Computed values

With DFT-PBEsol, we obtain for ScNbO4 (I-4m2) a cell volume per atom of 13 A^3/atom.
Calculations on IrO2 (P42/mnm) (-1.6% uniaxial strain along [100]) with PET-MAD-S 1.6 (machine-learned potential) yield a cell volume per atom of 11 A^3/atom. As measured, unstrained IrO2 (P42/mnm) has a volume of 10.68 Å³/atom (diffraction).
With SevenNet-l3i5 (machine-learned potential), we obtain for Hg5STe4 (R3m) a cell volume per atom of 35 A^3/atom.
With DFT-r2SCAN, we obtain for ordered Mg0.75Zn0.25O (Pm-3m) a cell volume per atom of 9 A^3/atom.
With DFT-PBEsol, we obtain for Pt3CoSi4 (P2_1/m) ((010) plane strained biaxially by +3%) a cell volume per atom of 14 A^3/atom.
Calculations on ordered Si0.5Ge0.5 (P6_3/mmc) with DFT-r2SCAN yield a cell volume per atom of 18 A^3/atom.
Calculations on Pb2TiO4 (I4/mmm) with DFT-PBEsol yield a cell volume per atom of 14 A^3/atom.
With DFT (LDA), we obtain for MgZnO2 (R-3m) (-1.5% biaxial strain in the (0001) plane) a cell volume per atom of 9 A^3/atom.
Calculations on BN (P-6m2) with rev-vdW-DF2 yield a cell volume per atom of 9 A^3/atom. Experiment gives BN (F-43m) a volume of 5.91 Å³/atom (diffraction).
With PBE+D3(BJ), we obtain for Cs2Pb2Cl3I3 (P-4m2) (at 3 GPa) a cell volume per atom of 39 A^3/atom.
With PET-OMat-S (machine-learned potential), we obtain for MgAl2 (Cmcm) a cell volume per atom of 18 A^3/atom.
Calculations on ordered PtNiSi0.5Ge1.5 (Pm) (+2.4% strain applied along the [010] axis) with PET-OMat-S (machine-learned potential) yield a cell volume per atom of 15 A^3/atom.